Simulation summary

Au₂In₂Bi in P3m1, No. 156 / HLE17 / electronic density of states near the Fermi level (within about 0.2 eV): 0.411 states/eV per atom
Hf₂MoSe₂Te₄ in P3m1, No. 156 / OFR2 / electronic density of states near the Fermi level (within about 0.2 eV): 0.318 states/eV per atom
K₅AgAs₂ in R3̄m, No. 166 / DFT-r2SCAN / V/N: 32.3 A^3/atom
V₂PdHgS₄ in P312, No. 149 / DFT-PBEsol / V/N: 16.3 A^3/atom
Sr₂VSe₄ in I4/mmm, No. 139 / DFT-PBEsol / V/N: 25.2 A^3/atom
Sn3SeTe2 in I4/mmm, +1.5% uniaxial strain along [001] / PET-MAD-S 1.6 (machine-learned potential) / elastic strain energy: 2.137 meV/atom / applied uniaxial stress (σ > 0 for tension): 1.431 GPa
BN in Fmm2, No. 42 / rev-vdW-DF2 / V/N: 8.9 A^3/atom; vs observed: BN (F-43m): volume = 5.91 Å³/atom (diffraction)
MoNi3 in P63/mmc / DFT-HSE06 / V/N: 11.5 A^3/atom; vs observed: MoNi3 (Pmmn): volume = 11.90 Å³/atom (diffraction)